Calculated properties

Q: What does mBEEF give for Fe3 Ni4 V2 in C2/m (remark: doubtful)?
A: The total magnetic moment per atom is 0.69 Bohr magnetons per atom.

Q: What does PET-OMAD-S+D3(BJ) (machine-learned potential) give for ordered GaTe0.5Se0.25S0.25 in R3m?
A: The bulk modulus K is 36 GPa.

Task: estimate the BEEF-vdW result for Nb1 V10 W1 in C2/m (Immm-ordered).
Answer: density of states within about 0.4 eV of the Fermi energy 1.534 states/eV per atom

Q: What does PBEsol give for Co1 Ga1 U1 in P-62m?
A: The mass density is 12.91 g/cm3, the mean nearest-neighbor separation is 2.580 Å, the unit-cell edge length a is 6.427 Å, the lattice parameter c is 3.955 Å and the average of the 9 shortest interatomic distances from the Co site is 2.640 Å.
Experiment gives Co1 Ga1 U1 (P-62m) a density of 11.96 g/cm³ (300 K) and a = 6.693 Å (295 K).

Q: What does r2SCAN give for Mo6 Nb5 Ta1 in Immm (-3% (100) biaxial strain)?
A: The density of states within about 0.4 eV of the Fermi energy is 0.641 states/eV per atom, the elastic strain energy is 32.45 meV atom⁻¹ and the mean in-plane stress (negative in compression) is -10.84 GPa.

Q: What does HSE06 give for Al1 Ga2 N2 P1 in Imm2 (+1% (010) biaxial strain, out-of-plane dimension fixed)?
A: The energy at which optical absorption first reaches 10 per micrometre is 3.773 eV, the optical reflectivity at a wavelength of 589 nm is 20.73 %, the RI at 589 nm is 2.671, the extinction coefficient k at 589 nm is 0.022, the RI at 193 nm is 2.831 and the extinction coefficient k at 193 nm is 1.858.

Task: estimate the LDA result for Cu2TlAlSe4 in C2.
Answer: theoretical bandgap 0.00 eV

Q: What does PBE0@PBE give for beta-beryllium oxide (-0.5% (001) biaxial strain)?
A: The theoretical direct gap E_g,dir is 9.889 eV.
In experiments on unstrained BeO (P63mc), the band gap is 10.6 eV.

Task: estimate the HSE06 result for Fe1 Ni1 Pd1 in I4mm.
Answer: density of states within about 0.2 eV of the Fermi energy 0.494 states/eV per atom, degree of spin polarisation around E_F -56.76 %, largest on-site spin moment 3.436 μB and ΔE (vs. C2/m phase) 101.7 meV atom⁻¹

Task: estimate the PET-OMAD-S (machine-learned potential) result for ordered Ta0.5Nb0.5Rh3 in P4/mmm (remark: without LO-TO splitting).
Answer: highest Γ-point phonon frequency 226 1/cm

Task: estimate the HSE06 result for Te4 V2 Zr1 in C2/m.
Answer: theoretical bandgap 0.00 eV

Q: What does PBEsol give for AgCuS (silver copper sulfide) in Cmcm (-3% (001) biaxial strain)?
A: The mean atomic volume is 17.1 Å3/atom.
When unstrained AgCuS (Cmcm) is measured, the volume is 18.00 Å³/atom (diffraction).

Q: What does PBEsol give for Cl8 Pb1 Sr1 Zn2 in I-4?
A: The formation energy per atom is -1.51 eV atom⁻¹.

Q: What does PET-OMat-S (machine-learned potential) give for Bi1 Cd1 Ge1 P1 in I212121?
A: The Voigt–Reuss–Hill shear modulus is 15.60 GPa, the polycrystalline Young's modulus (Hill) is 41.73 GPa, the ν_VRH is 0.337, the polycrystalline longitudinal sound velocity is 3.236 km/s, the transverse sound velocity v_t of the polycrystalline aggregate is 1.603 km/s and the θ_D from elastic constants is 174.2 K.

Task: estimate the PBEsol result for Co1 Cu1 Sn1 Te4 in Imma.
Answer: θ_D from elastic constants 207.7 K

Task: estimate the r2SCAN result for Co3 Ni1 Ru2 in Pm (P = 1.5 GPa).
Answer: theoretical bandgap 0.00 eV

Task: estimate the HSE06 result for Au1 Cu8 in I4/mmm.
Answer: formation energy per atom -0.02 eV atom⁻¹

Q: What does PBEsol give for Rh3 V1 in Pm-3m?
A: The bulk modulus K is 288 GPa.

Q: What does LDA give for ScO2 (scandium dioxide) in I41/amd?
A: The density of states within about 0.2 eV of the Fermi energy is 1.476 states/eV per atom and the ΔE (vs. C2/m phase) is 527.0 meV atom⁻¹.

Task: estimate the rVV10 result for AuGaSeTe in R3m (on the lattice of TlGaSeTe).
Answer: theoretical bandgap 0.00 eV

Task: estimate the MACE-MPA-0 (machine-learned potential) result for ordered Sn0.3125Ge0.625Si0.0625 in P3m1.
Answer: mean atomic volume 26.7 Å3/atom

Q: What does vdW-DF3-opt2 give for Ca1 Ge1 Te2 in Fd-3m?
A: The formation energy per atom is -0.84 eV atom⁻¹.

Q: What does HSE06+D3 give for CS2 in P42/mnm?
A: The mean atomic volume is 31.0 Å3/atom.

Task: estimate the r2SCAN result for Cu3 Mg1 in Pm-3m.
Answer: formation energy per atom -0.03 eV atom⁻¹